Calculations on rhombohedral KIO<sub>3</sub> with PBE+D3 (remark: of the electrons alone, at long wavelengths) yield a real part of the refractive index of 1.97 and an optical birefringence of 0.152. When KIO3 (triclinic, P1) is measured, the refractive index is 1.828 (single crystal, at 500 nm, middle principal value).

With vdW-DF-cx, we obtain for filled skutterudite CeFe4P12 (space group Im-3, no. 204) an effective isotropic shear modulus μ of 140 GPa, a polycrystalline elastic modulus E of 330 GPa, a Poisson's ratio (polycrystalline average) of 0.178, an elastic modulus C<sub>11</sub> of 375 GPa, an elastic modulus C<sub>12</sub> of 68.9 GPa and an elastic modulus C<sub>13</sub> of 68.9 GPa.

With optB86b-vdW, we obtain for TlCuSe<sub>2</sub> (space group #122) a lattice parameter a of 5.911 Å and a unit-cell parameter c of 11.909 Å. Experimentally, it has a = 5.844, c = 11.65 Å (chalcopyrite, L.T., 298 K).

With r²SCAN+D4, we obtain for chromite (FeCr<sub>2</sub>O<sub>4</sub>) a Fe spin moment of 3.22 μB and a Cr spin moment of 2.42 μB.

Calculations on Laves phase CsBi<sub>2</sub> (space group #227) with PBE0 yield a lattice parameter a of 9.768 Å. In the lab, it shows a = 9.746 Å (C15).

Calculations on scheelite-type SrMoO4 (space group I41/a) with DFT-r2SCAN yield a longitudinal velocity of sound of 5.08 km s⁻¹, a shear sound velocity of 2.76 km s⁻¹ and a Debye temperature θ<sub>D</sub> of 373 K. Experiment gives it a longitudinal speed of sound of 5.106 km/s (298 K, Hill average from single-crystal elastic constants, ultrasonic pulse), a transverse speed of sound of 2.712 km/s (Hill average from single-crystal elastic constants, ultrasonic pulse) and a Debye temperature of 252 K (scheelite, from elastic constants).

With B3LYP, we obtain for Be (space group #194) (remark: without LO-TO splitting) a maximum zone-center phonon frequency (no LO-TO splitting) of 679 cm^-1.

Calculations on CaMg<sub>2</sub>Bi<sub>2</sub> (space group #164) with rVV10 yield a lattice parameter a of 4.797 Å and a unit-cell parameter c of 7.733 Å. Experimentally, CaMg2Bi2 (P-3m1) has a = 4.73, c = 7.68 Å (diffraction).

With DFT-HSE06, we obtain for kesterite-type CZGS a volume per atom of 18.9 Å³/atom.

With r²SCAN+rVV10, we obtain for CsCl-type ScRh a heat of formation of -1.06 eV per atom. Experimentally, it has a formation enthalpy of -189 kJ/mol.

Calculations on ZnCr<sub>2</sub>O<sub>4</sub> (space group #227) with vdW-DF-cx yield a volume per atom of 10.2 Å³/atom. As measured, ZnCr2O4 (Fd-3m) has a volume of 10.32 Å³/atom (298 K, diffraction).

With B3LYP, we obtain for B1 NaBr a heat of formation of -1.80 eV per atom. As measured, NaBr (Fm-3m) has a formation enthalpy of -361 kJ/mol (cubic, 298 K).

Calculations on L12 TaRh<sub>3</sub> with PET-OMat (a learned potential that was trained on PBE), at its own relaxed structure and not DFT's yield a heat of formation of -0.61 eV per atom.

Calculations on α-P<sub>4</sub>S<sub>3</sub> (space group #62) with RPBE (remark: it relaxed far from the starting structure) yield a heat of formation of -0.21 eV per atom. In experiments on it, the formation enthalpy is -53.5 kcal/mol (298 K).

With HSE06+D3, we obtain for IrAs3 (space group Im-3) an elastic modulus C<sub>33</sub> of 320 GPa, an elastic modulus C<sub>44</sub> of 100 GPa and an elastic modulus C<sub>66</sub> of 100 GPa.

With optB86b-vdW, we obtain for B2 CsI a compression modulus of 14 GPa. Experiment gives CsI (Pm-3m) a bulk modulus of 12.2 GPa.